First-principles data

Compound & Space group & Case & Theory & Remark & Result & measured \\
\hline
monoclinic BaZrSiO5 & C2/c & K-on-Ba substitution, 1/4 substitution & DFT (r2SCAN) & - & calculated max. energy gap near EF 4.468 eV; calculated HOMO-LUMO gap 0.000 eV & - \\
monoclinic Ba2ZnO3 & C2/c & Ru-on-Zn substitution, 1/4 substitution & DFT (r2SCAN) & - & calculated max. energy gap near EF 0.735 eV; calculated HOMO-LUMO gap 0.735 eV & - \\
TiO2-II & Pbcn & Co-on-Ti substitution, doped with 25% cobalt & HSE12 & - & calculated max. energy gap near EF 2.171 eV; calculated HOMO-LUMO gap 2.171 eV; M_tot per cell 1 μB; maximum local spin moment 1.064 μB & TiO2 (Pbcn): optical gap 3.18 eV (nanostructure, roughly, taken as an indirect gap, at an unstated temperature, by EELS and diffuse reflectance, on a nanocrystalline powder) \\
rhombohedral NaRhS2 & R-3m & neutral Rh antisite on the S site, cell size N_atoms = 28 & hybrid DFT (HSE06) & doubtful & calculated max. energy gap near EF 1.720 eV & - \\